First-principles data

Q: What does PET-OMat-S (machine-learned potential) give for PdCoSi₄ in P4/mmm (remark: without LO-TO splitting)?
A: The top optical phonon is 365 cm-1.

Task: estimate the SevenNet-l3i5 (machine-learned potential) result for AlBi₃O₆ in R3 (remark: without LO-TO splitting).
Answer: top optical phonon 579 cm-1

Task: estimate the DFT-LDA result for ordered Sn₀.₁₂₅Ge₀.₁₂₅Si₀.₇₅ in R3m (at 1 GPa) (remark: without LO-TO splitting).
Answer: top optical phonon 492 cm-1

Q: What does optB88-vdW give for Sb2Te3 in R-3m (remark: without LO-TO splitting)?
A: The top optical phonon is 161 cm-1.
In experiments on it, the highest zone-centre phonon is 165 cm⁻¹ (rhombohedral, Raman spectroscopy).

Task: estimate the rigid-ion Morse (force field) result for Ruddlesden–Popper Sn₂Ba₃O₇ (remark: without LO-TO splitting).
Answer: top optical phonon 674 cm-1

Task: estimate the MACE-MPA-0 (machine-learned potential) result for Al₂RuCo in P4/mmm (+3% uniaxial strain along [001]) (remark: without LO-TO splitting).
Answer: top optical phonon 325 cm-1

Task: estimate the DFT (PBEsol) result for SnCd₂GeO₆ in R3 (remark: without LO-TO splitting).
Answer: top optical phonon 704 cm-1

Q: What does DFT (PBEsol) give for VGaC₂ in P6₃mc (remark: without LO-TO splitting)?
A: The top optical phonon is 871 cm-1.

Task: estimate the PET-OMAD-S (machine-learned potential) result for InBSb₂ in P4̄m2 (-2% biaxial strain in the (001) plane) (remark: without LO-TO splitting).
Answer: top optical phonon 505 cm-1

Task: estimate the PET-OMat-S (machine-learned potential) result for SnSi₁₁ in P4̄m2 (+2% biaxial strain in the (001) plane) (remark: without LO-TO splitting).
Answer: top optical phonon 480 cm-1

Task: estimate the DFT (PBE) result for L12 Pd3Sn in Pm-3m (remark: without LO-TO splitting).
Answer: top optical phonon 186 cm-1

Q: What does DFT (PBEsol) give for WC-type MoN in P-6m2 (+3% biaxial strain in the (0001) plane) (remark: without LO-TO splitting)?
A: The top optical phonon is 470 cm-1.

Q: What does DFT-LDA give for ordered SnS₀.₅Se₀.₅ in P4/mmm (remark: without LO-TO splitting)?
A: The top optical phonon is 97 cm-1.

Q: What does PET-OMAD-S+D3(BJ) (machine-learned potential) give for Al₄TeSeS₂ in P3m1 (remark: without LO-TO splitting)?
A: The top optical phonon is 469 cm-1.

Q: What does DFT (PBEsol) give for ordered In₀.₅Al₀.₅N in P3m1 (remark: without LO-TO splitting)?
A: The top optical phonon is 707 cm-1.

Q: What does DFT (PBEsol) give for K2NiF4-type C2S (-1% biaxial strain in the (110) plane) (remark: without LO-TO splitting)?
A: The top optical phonon is 764 cm-1.